Calculated properties

rhombohedral LaRbS₂ [R3̄m, rhombohedral], -0.8% axial strain in the [0001] direction; DFT-PBEsol; static dielectric constant ε0: 12.5
fluorite-type strontium fluoride; PBE+D4; static dielectric constant ε0: 7.3 [experiment: static permittivity 6.465 (300 K, capacitance at 1 kHz)]